Simulation summary

Task: estimate the r2SCAN+D3(BJ) result for C2N2S2Se (space group Pnma, orthorhombic) (at p = 1 GPa).
Answer: effective mass of electrons 0.74 m_e

Q: What does PET-OMat-S (machine-learned potential) give for Ni3PdPt3Fe7 (space group P4mm, tetragonal) (using the Fe7Co3PdNi3 cell parameters)?
A: The Voigt–Reuss–Hill shear modulus is 111.3 GPa, the Hill-averaged Young's modulus is 296.8 GPa, the C11 is 403.9 GPa, the C12 is 183.8 GPa, the C13 is 287.2 GPa and the C33 is 398.8 GPa.

Q: What does DD-r2SCANH give for beta-TeO2 (space group Pbca, orthorhombic)?
A: The calculated direct gap Eg,dir is 4.087 eV.
As measured, it has an optical gap of 3.7 eV (optical absorption).

Q: What does DFT (r2SCAN) give for CoNi3 (space group I4/mmm)?
A: The D_calc is 9.212 g/cm³, the avg. NN distance rNN is 2.451 Å, the cell parameter a is 3.465 Å, the c-axis length is 14.11 Å and the avg. NN distance at the Co site (12 neighbors) is 2.465 Å.

Q: What does DFT (r2SCAN) give for NbBi2KSe6 (space group C2/m, monoclinic) (remark: doubtful: it includes the strain energy of another functional's geometry)?
A: The heat of formation is -0.64 eV atom⁻¹.

Task: estimate the DFT (r2SCAN) result for Sc6GeTe4S (space group C2/m, monoclinic).
Answer: heat of formation -1.41 eV atom⁻¹

Q: What does PET-MAD-S 1.6+D3(BJ) (machine-learned potential) give for SnCs2F6 (space group Fm-3m, cubic)?
A: The lowest ω_opt(Γ) (< 0 if imaginary) is 71.39 1/cm.

Q: What does hybrid DFT (HSE06) give for CeAgCd (space group P-62m) (on the lattice of CeCuCd)?
A: The near-Fermi-level density of states (DOS, window half-width ≈ 0.2 eV) is 0.876 states/eV per atom.

Task: estimate the r2SCAN+rVV10 result for C14 Laves phase Cr2Ti.
Answer: near-Fermi-level density of states (DOS, window half-width ≈ 0.4 eV) 0.664 states/eV per atom

Q: What does DFT (r2SCAN) give for HfGe3O8 (space group P-1, triclinic) (P-1 site ordering, fraction of unlike pairs = 41%)?
A: The ΔE relative to the P2 configuration is -0.652 meV per atom.

Task: estimate the vdW-DF-cx result for TiHfSr3O7 (space group I4mm, tetragonal) ((110)-plane biaxial strain: +2.25%).
Answer: calculated energy gap 1.79 eV

Q: What does N12-SX give for Pt2V2Se7Te (space group P3m1, trigonal) (ferromagnetic (10-10) sheets with alternating magnetization)?
A: The calculated energy gap is 0.00 eV.

Task: estimate the DFT (r2SCAN) result for PdCaP (space group P63/mmc, hexagonal) ((10-10)-plane biaxial strain: +1%).
Answer: average volume per atom 20.2 Å³ per atom

Q: What does DFT-LDA give for Ti (space group Fm-3m)?
A: The average volume per atom is 16.0 Å³ per atom.
In experiments on Ti (P63/mmc), the volume is 17.66 Å³/atom (diffraction).

Task: estimate the DFT (PBEsol) result for Rh3RuZr2Hf2 (space group Pm, monoclinic) (Amm2 site ordering, fraction of unlike pairs = 20%).
Answer: calculated energy gap 0.00 eV

Q: What does DFT-LDA give for C2H5N3S3 (space group Cc)?
A: The hole eff. mass (directional harmonic avg.) is 3.495 m_e.